DFT results

Ag2B in P63/mmc was studied in DFT (r2SCAN), where its formation energy from the elements equals 0.8 eV per atom.

ScNbCN in P-6m2 (2 + 2 superlattice) was studied in hybrid DFT (HSE06), where its computed band-gap energy equals 0.0 eV.

Within DFT (PBEsol), ordered Ba₀.₅Sr₀.₅Pb₂ in P2₁/m (SL with (m, n) = (2, 2)) is found to have a formation energy from the elements of -0.5 eV per atom.

FePtCo₂Mn₈ in Pm was studied in hybrid DFT (HSE06), where its DOS within ~0.4 eV of EF equals 0.313 states/eV per atom, its spin polarization around the Fermi energy equals -23.79 % and its highest spin magnetic moment among all atomic sites equals 3.715 Bohr magnetons.

SnPbO₂ in P2₁/m (SL with (m, n) = (2, 2)) was studied in HSE06+D3(BJ), where its computed band-gap energy equals 1.0 eV.

Within DFT (r2SCAN), AuAlZn in P4/nmm (SL with (m, n) = (3, 3)) is found to have a computed band-gap energy of 0.0 eV.

Within hybrid DFT (HSE06), ZrSnO₄ in P-42₁m (SL with (m, n) = (2, 2)) is found to have a cell volume per atom of 12 Å³/atom.

Ta in Im-3m was studied in DFT (r2SCAN), where its cell parameter a equals 3.308 Å, its mass density equals 16.60 g/cc, its average nearest-neighbor distance equals 2.865 Å and its average nearest-neighbor distance around Ta (CN = 8) equals 2.865 Å. In experiments on it, a = 3.3 Å (cubic) and the density is 16.65 g/cm³ (initial density of shock-compression samples).

Within DFT (LDA), tetragonal YSi₂ is found to have a DOS within ~0.4 eV of EF of 0.445 states/eV per atom.

Within TM, AlB2-type MgB₂ is found to have a formation energy from the elements of -0.1 eV per atom. Experimentally, MgB2 (P6/mmm) has a formation enthalpy of -51.5 kJ/mol (calorimetry).

Within hybrid DFT (HSE06), In2BrCl in Pmmm (3 + 3 superlattice) is found to have a computed band-gap energy of 2.0 eV.

Within MS-B86bl, Ni₂BC in Amm2 (SL with (m, n) = (3, 3)) is found to have a DOS within ~0.4 eV of EF of 0.460 states/eV per atom.